Calculated properties

- calcium squarate in I41/amd: hybrid DFT (HSE06) lattice constant a 6.929 Å, cell length c 10.23 Å; vs experiment: a = 6.878, c = 10.201 Å (SrADC type, tetragonal, 300 K, X-ray diffraction)
- monoclinic BiBa2SbO6, substitutional Zn on the Bi site, 1 of 4 replaced: DFT (r2SCAN) lattice constant a 10.35 Å, cell parameter along the b axis 5.985 Å, cell length c 5.999 Å, mean dopant-site bond length (CN = 6) 2.200 Å, ΔV_atom/V_atom -3.655 %
- Ge2Te3 in P-31m: r²SCAN+rVV10 lattice constant a 6.944 Å, cell length c 7.074 Å, ρ 5.937 g/cm^3, ⟨d_NN⟩ 2.617 Å, mean bond length at the Ge site for 4-fold coordination 2.735 Å
- wurtzite indium arsenide, substitutional Si on the In site, 1 of 18 replaced: DFT (r2SCAN) lattice constant a 4.311 Å, cell length c 7.018 Å, mean dopant-site bond length (CN = 4) 2.426 Å, ΔV_atom/V_atom -0.837 %
- VTi2WC4 in R-3m, substitutional Zr on the W site, 1 of 4 replaced: DFT (r2SCAN) lattice constant a 3.046 Å, cell length c 29.86 Å, mean dopant-site bond length (CN = 6) 2.231 Å, ΔV_atom/V_atom 1.563 %
- Pt3B in P2221, substitutional Ga on the B site, 1 of 8 replaced: DFT (r2SCAN) lattice constant a 3.856 Å, cell parameter along the b axis 7.333 Å, cell length c 4.008 Å, mean dopant-site bond length (CN = 6) 2.423 Å, ΔV_atom/V_atom 2.763 %
- graphite (carbon) in P63/mmc, substitutional Cl (site 2 of 2), doped with 6.25% chlorine: r²SCAN+rVV10 (remark: doubtful: the cell's symmetry or starting geometry may have kept it from a lower structure) lattice constant a 2.531 Å, cell length c 6.666 Å, mean dopant-site bond length (CN = 3) 1.670 Å, ΔV_atom/V_atom 6.108 %
- Pt2CoFe5 in I4/mmm: DFT (PBEsol) lattice constant a 5.203 Å, cell length c 7.261 Å
- Sn3Pb3Se2Te4 in Cm: DFT (r2SCAN) lattice constant a 15.17 Å, cell parameter along the b axis 4.472 Å, cell length c 12.97 Å
- molybdenum diarsenide in C2/m, substitutional Ca on the Mo site, doped with 25% calcium: DFT (r2SCAN) lattice constant a 9.288 Å, cell parameter along the b axis 3.431 Å, cell length c 7.942 Å, mean dopant-site bond length (CN = 11) 2.987 Å, ΔV_atom/V_atom 8.919 %
- Cu2SrO3 in Cmmm, substitutional Co on the Cu site, doped with 25% cobalt: DFT (r2SCAN) (remark: doubtful: the cells may be in different spin or electronic states, so their differences needn't come from the stated change) lattice constant a 3.936 Å, cell parameter along the b axis 11.58 Å, mean dopant-site bond length (CN = 4) 1.919 Å
- Nb2ZrSi2C5 in P3m1, substitutional P on the Si site (site 2 of 2), 1 of 8 replaced: DFT (r2SCAN) lattice constant a 3.277 Å, cell length c 13.99 Å, mean dopant-site bond length (CN = 4) 1.895 Å, ΔV_atom/V_atom -0.356 %